Formula  Space group  System  observed  Functional  Remark  Result
AlO4RbSi  I-4, No. 82  -  -  SCAN+rVV10  -  E_f -3.10 eV per atom
Ba6MoO12W  R-3, No. 148  -  -  evGW0@r²SCAN  -  computed band gap Eg 4.46 eV
AsGaInP  Pmm2, No. 25  uniaxially strained by -1.2% along [001]  -  LDA  -  computed min. direct gap 0.353 eV
Ga7P3As3Sb  R3m  -  -  PET-MAD-S 1.6 (machine-learned potential)  -  C44 37.60 GPa; isotropic Poisson ratio (VRH) 0.240; empirically predicted hardness HV 6.303 GPa; longitudinal wave velocity of the polycrystalline aggregate 4.990 km/s; transverse elastic wave velocity in the polycrystal 2.920 km/s; Debye temperature from elastic constants 341.6 K
Li2PTl  Fm-3m, No. 225  -  -  GGA-PBEsol  -  bulk modulus K 45 GPa
CsCl-type RuSi  -  +1.12% shear, axes [110] and [001]  -  HISS  without LO-TO splitting  top zone-centre optical mode 249 1/cm
ZrSi2  Cmcm  -  -  GGA-PBEsol  -  density of states within about 0.2 eV of the Fermi energy 0.227 states/eV per atom; isotropically averaged Drude plasma energy 3.579 eV; direction-averaged ρλ 24.93 10⁻¹⁶ Ω m²
CuPdSr2  R3m, No. 160  -  -  r²SCAN+SOC  -  mean atomic volume 32.3 Å³/atom
Sc2ZrPdCu2Al3  Amm2  -  -  LDA  -  computed band gap Eg 0.00 eV
C2SSiV4  P-6m2, No. 187  -  -  GGA-PBEsol  -  E_f -0.74 eV per atom
BaBiLi2P  I4mm, No. 107  -  -  PET-MAD-S 1.6 (machine-learned potential)  -  lowest ω_opt(Γ) (< 0 if imaginary) 77.44 1/cm
Ga3Nb  I4/mmm, No. 139  -  -  PBEsol+SOC  -  computed band gap Eg 0.00 eV
F6K2MnV  Fm-3m, No. 225  -  -  LDA  -  magnetic moment 0.20 μB/atom
CIn2S  P-4m2, No. 115  -  -  TASK  -  me* 0.10 mₑ
Cu2GeSe2Te  Imm2, No. 44  -  -  r²SCAN  -  density of states within about 0.2 eV of the Fermi energy 0.049 states/eV per atom
COV2  R3m, No. 160  -  -  GGA-PBEsol  -  density of states within about 0.2 eV of the Fermi energy 0.683 states/eV per atom; avg. Fermi velocity vF 3.180 10⁵ m/s; Voigt–Reuss–Hill shear modulus 115.8 GPa; Young's modulus (Voigt–Reuss–Hill average) 298.5 GPa; C11 419.7 GPa; C12 54.96 GPa
Ge3Pd5Pt  Amm2, No. 38  -  -  r²SCAN+rVV10  doubtful: it includes the strain energy of another functional's geometry  excess enthalpy over a mechanical mixture of P-62m Pt2Ge and P-62m Pd2Ge -21.40 meV atom⁻¹
SnPtS2Te2  P3m1  +1% biaxial strain in the (0001) plane  -  r²SCAN+D3(BJ)  -  unit-cell edge length a 3.873 angstrom; lattice constant c 11.70 angstrom; crystal density 6.915 g/cm³; mean nearest-neighbour (NN) spacing 2.650 angstrom; minimum distance from Te to its nearest neighbors 2.662 angstrom; longest Te–neighbour distance in the first coordination sphere 2.669 angstrom
K3GeSe3  C2/m  -1.2% biaxial strain in the (010) plane  -  GGA-PBEsol  -  E_strain 1.222 meV atom⁻¹; average in-plane stress (tensile positive) -0.541 GPa
K2NiF4-type Ca2O4Si  I4/mmm, No. 139  -  Ca2O4Si (P21/c): volume = 12.33 Å³/atom (diffraction)  PBEsol+U  -  mean atomic volume 10.6 Å³/atom
BaIn2O4  Fd-3m  -  -  mTASK  -  me* 0.39 mₑ
Sc3HfZn4  P4/mmm  -  -  GGA-PBEsol  -  density of states within about 0.2 eV of the Fermi energy 0.900 states/eV per atom; Voigt–Reuss–Hill shear modulus 47.73 GPa; Young's modulus (Voigt–Reuss–Hill average) 122.2 GPa; C11 122.9 GPa; C12 78.52 GPa; C13 76.79 GPa
BCRu4Sc2Si2  Amm2, No. 38  -  -  PET-OMat-S (machine-learned potential)  -  E_f -0.53 eV per atom
Al2Ru3Ti  P-3m1, No. 164  -  -  AM05  -  computed band gap Eg 0.00 eV